DFT results

Cu$_2$PdSn (space group Pmmn, No. 59)
functional: r²SCAN
average volume per atom: 14.7 A^3/atom

BaTaS$_3$ (space group Pm-3m, No. 221)
functional: r²SCAN
average volume per atom: 23.0 A^3/atom
experiment: BaTaS3 (P63/mmc): volume 23.31 Å³/atom (diffraction)

Ba$_2$AgIn$_3$ (space group Cm, No. 8)
functional: r²SCAN
average volume per atom: 31.7 A^3/atom

La$_8$Bi$_4$AsTe$_3$ (space group R-3m, No. 166)
functional: r²SCAN+rVV10
average volume per atom: 34.5 A^3/atom

NbV$_4$Sn (space group F-43m, No. 216)
functional: r²SCAN
average volume per atom: 15.3 A^3/atom

Sc$_4$AlGeN$_2$ (space group P-6m2, No. 187)
functional: r²SCAN
average volume per atom: 15.7 A^3/atom

FeAuAl$_2$ (space group P4/mmm, No. 123)
functional: r²SCAN
average volume per atom: 14.2 A^3/atom

Mg$_{14}$ZrAl (space group P-6m2, No. 187)
functional: r²SCAN
average volume per atom: 22.0 A^3/atom

Mg$_7$Ga$_5$Sn (space group Imm2, No. 44)
functional: r²SCAN
average volume per atom: 20.5 A^3/atom

Ir$_3$Zn (space group I4/mmm, No. 139)
functional: r²SCAN
average volume per atom: 14.0 A^3/atom

Na$_2$TlYCl$_6$ (space group R-3, No. 148)
functional: r²SCAN+rVV10
average volume per atom: 29.2 A^3/atom

CrRh$_4$Ga$_3$ (space group R-3m, No. 166)
functional: r²SCAN
average volume per atom: 13.6 A^3/atom

Fe$_3$GaB (space group C2/m, No. 12)
functional: r²SCAN
average volume per atom: 11.0 A^3/atom

WPt$_6$Ga (space group P4/mmm, No. 123)
functional: r²SCAN
average volume per atom: 15.2 A^3/atom

Mg3NiPt2In3 (space group P-62m)
functional: r²SCAN
average volume per atom: 17.9 A^3/atom

Hf$_6$ZrAl (space group Amm2, No. 38)
functional: r²SCAN
average volume per atom: 21.5 A^3/atom

C5H2BrI2N (space group Pnma)
functional: r²SCAN+rVV10
average volume per atom: 17.9 A^3/atom

Sr5Ca2Bi5 (space group C2/m)
functional: r²SCAN+rVV10
average volume per atom: 39.7 A^3/atom

Ti$_{10}$CoSb$_5$ (space group I422, No. 97)
functional: r²SCAN
average volume per atom: 17.8 A^3/atom

IrPdGe$_2$ (space group Pmc2$_1$, No. 26)
functional: r²SCAN
average volume per atom: 15.8 A^3/atom

Ca$_3$Ti$_2$O$_7$ (space group Imm2, No. 44)
functional: r²SCAN
average volume per atom: 12.1 A^3/atom

KBrF (space group I4/mmm)
functional: r²SCAN+rVV10
average volume per atom: 23.1 A^3/atom

Zr$_3$N (space group R-3c, No. 167)
functional: r²SCAN
average volume per atom: 18.2 A^3/atom

NaCrHfO4 (space group Imma)
functional: r²SCAN+U
average volume per atom: 12.3 A^3/atom